Calculated properties

PBE gives SrPdF$_4$ in I4/mcm a calculated band gap of 1.12 eV.
HSE06+D3(BJ) gives MgCdH$_3$F in Amm2 (on the lattice of MgHgH3F) a calculated band gap of 2.87 eV.
WC gives PdPt2 in Immm (on the lattice of PdNi2) a calculated band gap of 0.00 eV.
LDA predicts that SrPbSn$_2$O$_6$ in P4/mmm has a calculated band gap of 1.16 eV.
r2SCAN+rVV10 gives LiGaSSe in P3m1 a calculated band gap of 0.00 eV.
r2SCAN gives In$_2$GaSb$_2$P in Imm2 (remark: doubtful: so small a gap may close between the k-points) a calculated band gap of 0.07 eV.
PBE0 gives YLuCl$_6$ in C2 (+0.5% uniaxial strain along [100]) a calculated band gap of 6.82 eV.
B3PW91 gives Ga2PAs in P3m1 a calculated band gap of 1.80 eV. As measured, Ga2PAs (alloy, F-43m) has a band gap of 2.0 eV (300 K).
r2SCAN+D3(BJ) predicts that rock-salt NaBr in Fm-3m has a calculated band gap of 5.08 eV. As measured, it has a band gap of 7.4 eV.
rev-vdW-DF2 predicts that InB$_3$N$_2$P$_2$ in Cm (on the lattice of GaB3N2P2) has a calculated band gap of 0.00 eV.
PBE gives Zr3TiS8 in Amm2 a calculated band gap of 0.50 eV.
r2SCAN gives RbPbInP$_2$ in P$\bar{4}$m2 a calculated band gap of 0.00 eV.
PBEsol predicts that Mg2Hg4S3Se3 in P3m1 has a calculated band gap of 0.00 eV.
HSEsol gives ScAlAs2 in P3m1 (at 4 GPa) a calculated band gap of 2.19 eV.
r2SCAN gives Sr$_2$Ag$_2$AsBi in P$\bar{6}$m2 a calculated band gap of 0.00 eV.
HSE06 predicts that TiGe$_3$O$_8$ in Immm (on the lattice of TiSi3O8) has a calculated band gap of 3.96 eV.